Computed values

With vdW-DF-C09, we obtain for AgH4MoNSe4 (space group I-4, No. 82) a formation energy of -0.33 eV per atom. With PET-MAD-S 1.6 (machine-learned potential), we obtain for the Sr-Cu compound SrCu2 (space group Fd-3m, No. 227) a bulk modulus of 55 GPa. With DFT (r2SCAN), we obtain for the indium gallium phosphide InGa6P7 (space group I-4m2, No. 119) (remark: without LO-TO splitting) a highest zone-center phonon of 387 cm⁻¹. Calculations on the zinc lead oxide ZnPb3O4 (space group Pmm2, No. 25) (using the ZnSn3O4 cell parameters) with hybrid DFT (HSE06) yield a calculated smallest direct gap of 2.518 eV. Calculations on CsCl-type VRu (uniaxially strained by +4.5% along [111]) with DFT (r2SCAN) yield a lattice constant a of 3.004 Å, a density of 9.330 g/cm³, a mean distance to the nearest neighbour of 2.567 Å, a shortest distance from Ru to its first shell of neighbours of 2.567 Å, a longest distance from Ru to its first shell of neighbours of 2.703 Å and a mean transverse strain of -1.399 %. Measurements on unstrained VRu (Pm-3m) find a = 2.99 Å (diffraction). Calculations on SrCu2GeSi (space group I4mm) with PET-OMat-S (machine-learned potential) yield a formation energy of -0.36 eV per atom. With DFT (r2SCAN), we obtain for the manganese iron silicide Mn2FeSi (space group F-43m, No. 216) (remark: not the ground state) a density of states within about 0.2 eV of the Fermi level of 0.464 states/eV per atom, a mean Fermi velocity of 4.047 10⁵ m/s, a spin polarisation near the Fermi level of 32.77 % and a largest spin moment on one atom of 3.328 μB. Calculations on ZnPbAs2 (space group I-42d) with DFT (r2SCAN) (remark: without LO-TO splitting) yield a highest zone-center phonon of 233 cm⁻¹. Calculations on litharge (PbO) (uniaxially strained by -1.5% along [001]) with r²SCAN+rVV10 yield a lowest optical phonon at the zone centre (negative if imaginary) of 86.82 cm⁻¹, a mean lattice thermal conductivity at 300 K of 7.987 W/(m K), a lattice thermal conductivity across the c axis at 300 K of 10.90 W/(m K), a lattice thermal conductivity along the c axis at 300 K of 2.162 W/(m K) and a mean lattice thermal conductivity at 300 K with a single isotope of each element of 7.997 W/(m K). Experiment gives unstrained PbO (phase not stated) a thermal conductivity of 2.77 W/(m K) (ceramic, 311 K, not fully dense, bulk density 7.98 g/cm3, high vacuum apparatus), a thermal conductivity of 2.77 W/(m K) (ceramic, 310.9 K, bulk density 7.98 g/cm3) and a thermal conductivity of 2.8 W/(m K) (298 K). With DFT (PBEsol), we obtain for the zirconium tantalum titanium germanide ZrTaTi2Ge2 (space group P4mm, No. 99) a bulk modulus of 158 GPa. Calculations on BiSbS2F2 (space group Pmn21) with HSE06+D3(BJ) yield a lowest optical phonon at the zone centre (negative if imaginary) of -117.1 cm⁻¹. With DFT (PBEsol), we obtain for the V-Ag compound VAg (space group Pmma, No. 51) a density of 8.925 g/cm³, a mean distance to the nearest neighbour of 2.619 Å, a lattice constant a of 4.450 Å, a lattice constant b of 2.619 Å, a lattice constant c of 5.070 Å and a mean distance from the Ag site to its 12 nearest neighbours of 2.770 Å.